DFT results

| crystal | space group | theory | remark | bulk modulus B [GPa] | measured |
|---|---|---|---|---|---|
| ThNi2Si2 | #139 | PET-OMat-S (machine-learned potential) | - | 149 | - |
| Ag2Cl | #164 | PET-OMat-S (machine-learned potential) | - | 52 | - |
| ZrGeO4 | I-4m2 | r2SCAN+rVV10 | - | 198 | ZrGeO4 (I41/a): bulk modulus 238 GPa (high-pressure angle-dispersive powder X-ray diffraction) |
| rock-salt ScP | Fm-3m | GGA-PBE | - | 98 | - |
| CdZn3S3Se | #156 | PET-OMat-S (machine-learned potential) | - | 61 | - |
| antiperovskite Sc3InC | Pm-3m | PET-MAD-S 1.6 (machine-learned potential) | - | 98 | - |
| PdNi | Fd-3m | EAM (force field) | - | 155 | - |
| cadmium(II) fluoride (CdF2) | #136 | GGA-PBEsol | doubtful | 87 | CdF2 (Fm-3m): bulk modulus 106 GPa |
| GeSi2 | #164 | GGA-PBE | - | 79 | - |
| SrMg2Bi2 | #164 | r2SCAN meta-GGA | - | 37 | - |
| WTiCN | #10 | PET-OMat-S (machine-learned potential) | - | 289 | - |
| In3AlP4 | #156 | GFN1-xTB (tight binding) | - | 68 | - |